Within optB88-vdW, Ge1 O2 Sn1 (space group Cmc21, orthorhombic) is found to have a volume of 17.0 Å³/atom.
Within GGA-PBE, BaSnHf2O6 (space group Pmm2) (remark: doubtful) is found to have a hole conductivity effective mass (directional harmonic mean) of 2.344 m_0.
LiInTe2 (lithium indium telluride) (space group P3m1, trigonal) (under biaxial strain of +1.5% in the (0001) plane) was studied in PET-MAD-S 1.6 (machine-learned potential) (remark: without LO-TO splitting), where its top zone-centre optical mode equals 358 cm⁻¹.
Within GGA-PBEsol, ideal beta-cristobalite GeO2 (space group Fd-3m) (+1% biaxial strain in the (110) plane) (remark: doubtful) is found to have a strain energy of 2.161 meV atom⁻¹.
In the lab, unstrained Ba1 Mg1 Na2 O8 P2 (P-3) shows a volume of 12.17 Å³/atom (diffraction). Within GGA-PBE, Ba1 Mg1 Na2 O8 P2 (space group P-3, trigonal) (under biaxial strain of -0.75% in the (0001) plane) is found to have a volume of 12.4 Å³/atom.
C1 Si1 Ta1 V1 (space group R3m, rhombohedral) (at 10 GPa) was studied in r²SCAN, where its volume equals 12.2 Å³/atom.
AlB2-type VB2 was studied in optB88-vdW, where its density of states within about 0.2 eV of the Fermi energy equals 0.424 states/eV per atom and its average electron speed at the Fermi level equals 4.705 10⁵ m/s.
Within PET-OMat-S (machine-learned potential), intermetallic Ag6InSn (space group P4/mmm, tetragonal) is found to have a volume of 19.2 Å³/atom.
In the lab, unstrained Bi2Te3 (R-3m) shows a volume of 33.87 Å³/atom (diffraction). Within GFN1-xTB (tight binding), Bi2Te3 (bismuth telluride) (space group R-3m, rhombohedral) (under biaxial strain of +0.75% in the (0001) plane) is found to have a volume of 30.3 Å³/atom.
Within GGA-PBEsol, GeSi9 (space group Imm2) (remark: doubtful) is found to have a conduction-band effective mass of 0.25 m_0.
Within GGA-PBEsol, C1 S1 Ta2 (space group R-3m, rhombohedral) (under biaxial strain of -1.2% in the (10-10) plane) (remark: without LO-TO splitting) is found to have a top zone-centre optical mode of 733 cm⁻¹.
Within GGA-PBE, Al3 As3 Ga2 P2 (space group Imm2, orthorhombic) (under biaxial strain of -1% in the (100) plane) is found to have a maximum distance from As to its first-shell neighbors of 2.466 angstrom and a relative change in the (100) interplanar spacing of 0.581 %.